Computed values

1. calcite-type iron(III) borate, +1.6% strain along the [0001] axis, no transverse cell relaxation: DFT (r2SCAN) (remark: not the ground state) ⟨dNN⟩ 1.514 Å, shortest O–neighbor distance in the first coordination shell 1.381 Å, maximum distance from O to its first-shell neighbors 1.381 Å
2. Th2CoAu3 (P-6m2): DFT (PBEsol) formation energy per atom -0.5 eV/atom
3. ordered W0.75Mo0.25N (Pmm2, #25), (100) biaxial strain, ε = +0.8%: DFT (PBE) atomic volume 10 Å^3/atom
4. α-elemental tin: DFT (PBE) Hill-averaged Poisson ratio 0.261, Vickers hardness HV from an empirical formula 3.069 GPa, vL (polycrystal) 3.427 km/s, shear sound speed (polycrystalline) 1.950 km/s, elastic-constant Debye temperature TD 193.9 K; vs measured: Debye temperature = 210 K (gray, calorimetric, low-temperature limit); Sn (I41/amd): longitudinal speed of sound = 3320 m/s (298 K, rolled), transverse speed of sound = 1.67 km/s (polycrystal, 295 K); Sn (body-centred tetragonal, I41/amd): Knoop hardness = 7 kgf/mm²; Sn (tetragonal, I41/amd): Poisson's ratio = 0.33 (298 K)
5. Mg2ZnO3 (P-3m1, #164), -1.5% uniaxial deformation along [0001]: PBEsol+D3(BJ) ΔE vs. the undeformed cell 1.959 meV per atom, uniaxial stress σ (positive in tension) -4.509 GPa
6. Ag6STeCl2 (C2, #5): DFT (PBE) average of the 4 shortest interatomic distances from the Cl site 2.770 Å
7. paraelectric lithium metatantalate, -1.5% uniaxial deformation along [1-100]: SevenNet-l3i5 (machine-learned potential) atomic volume 11 Å^3/atom; vs measured: unstrained LiTaO3 (R3c): volume = 10.56 Å³/atom (diffraction)
8. Ti3GeO8 (Cmmm, #65), (010) biaxial strain, ε = -1.2%: rigid-ion Morse (force field) atomic volume 10 Å^3/atom
9. HfSeTe (P2/m, #10), +2.4% uniaxial deformation along [100]: PBE+D3(BJ) (remark: without LO-TO splitting) highest Γ-point phonon frequency 204 cm^-1
10. Bi2Te2Se (R-3m, #166), (0001)-plane biaxial strain: -3%, cell clamped out of plane: PET-OMat-S+D3(BJ) (machine-learned potential) ΔE vs. the undeformed cell 19.57 meV per atom, average in-plane normal stress (+ tensile, − compressive) -3.472 GPa
11. ordered BeI1.25Br0.75 (P1, #1), at 1 gigapascals: r2SCAN+D3(BJ) cell length a 6.723 Å, b 6.737 Å, c 8.114 Å, mass density 4.279 g/cm^3, ⟨dNN⟩ 2.278 Å, shortest Be–neighbor distance in the first coordination shell 2.186 Å
12. hawleyite (cadmium monosulfide): DFT (PBE) cell length a 5.932 Å, mass density 4.597 g/cm^3, ⟨dNN⟩ 2.569 Å, shortest Cd–neighbor distance in the first coordination shell 2.569 Å, maximum distance from Cd to its first-shell neighbors 2.569 Å; vs measured: a = 5.832 Å (cubic, 300 K), density = 4.82 g/cm³ (cubic)
13. ErCo4Si (P-6m2, #187): MACE-MPA-0 (machine-learned potential) formation energy per atom -0.4 eV/atom
14. HfWN2 (P-6m2, #187), +6.75% shear deformation between [0001] and [11-20]: DFT-LDA computed band gap Eg 0.0 eV
15. cubic caesium lead fluoride (Pm-3m, #221), +0.5% uniaxial deformation along [001]: DFT (PBEsol) atomic volume 22 Å^3/atom; vs measured: unstrained CsPbF3 (Pm-3m): volume = 22.12 Å³/atom (diffraction)
16. TaMo2C3 (P-6m2): DFT (PBE) electronic density of states near the Fermi level (within about 0.4 eV) 0.405 states/eV per atom
17. ordered Hg0.5Zn0.5Te (P-4m2, #115), -4.5% strain along the [001] axis, no transverse cell relaxation: PET-OMat-S (machine-learned potential) wavenumber of the lowest-lying optical phonon at the Brillouin zone centre (negative if imaginary) 27.26 cm^-1
18. TiNbRu4IrAl3 (Amm2, #38): PET-OMat-S (machine-learned potential) atomic volume 14 Å^3/atom
19. NbZn2 (Fd-3m): DFT (PBEsol) wavenumber of the lowest-lying optical phonon at the Brillouin zone centre (negative if imaginary) 102.4 cm^-1
20. wurtzite gallium monoarsenide (P6_3mc, #186): DFT (PBE) wavenumber of the lowest-lying optical phonon at the Brillouin zone centre (negative if imaginary) 55.73 cm^-1
21. Cu5NiSn2 (Pmm2, #25): DFT (PBE) maximum distance from Sn to its first-shell neighbors 2.815 Å
22. Ca2PI (R-3m): DFT (PBE) cell length a 4.310 Å, c 22.45 Å, mass density 3.284 g/cm^3, ⟨dNN⟩ 2.997 Å, shortest Ca–neighbor distance in the first coordination shell 2.859 Å, maximum distance from Ca to its first-shell neighbors 2.859 Å; vs measured: a = 4.31 Å
23. ordered Hf0.5Zr1.5Cu (P2/m, #10), +1.5% shear deformation between [001] and [010]: vdW-DF-cx electronic density of states near the Fermi level (within about 0.4 eV) 0.660 states/eV per atom, ΔE vs. the undeformed cell 0.860 meV per atom, σ_shear 1.010 GPa
24. wurtzite ZnTe (P63mc): DFT (PBE) atomic volume 30 Å^3/atom; vs measured: volume = 27.59 Å³/atom (diffraction)
25. Mo4PtNi3 (P4/mmm): DFT (PBEsol) formation energy per atom -0.1 eV/atom
26. YInSc2O6 (R32), at 4 GPa: PET-OMat-S (machine-learned potential) atomic volume 12 Å^3/atom
27. ordered Hf0.5Zr0.25Ti0.25S2 (P2/m, #10), +2.25% shear deformation between [010] and [001]: DFT-LDA (remark: doubtful: the gap is so narrow that the bands may be crossed or inverted) computed band gap Eg 0.1 eV
28. Li2HOCl (Pnma), +1.2% biaxial strain in the (001) plane: DFT (PBEsol) electron band mass 0.56 m0
29. HfVO4 (P-4m2, #115): SevenNet-l3i5 (machine-learned potential) atomic volume 11 Å^3/atom
30. ordered Ta0.25Nb0.75N (C2/m, #12), at 5 gigapascals: DFT (r2SCAN) maximum distance from Nb to its first-shell neighbors 2.344 Å, volume change -1.535 %
31. Al2NP (P-6m2, #187): hybrid DFT (HSE06) computed band gap Eg 1.2 eV
32. titanium orthosilicate (TiSiO4) (Cmmm, #65), (010) biaxial strain, ε = -0.75%: HSE03 computed band gap Eg 2.4 eV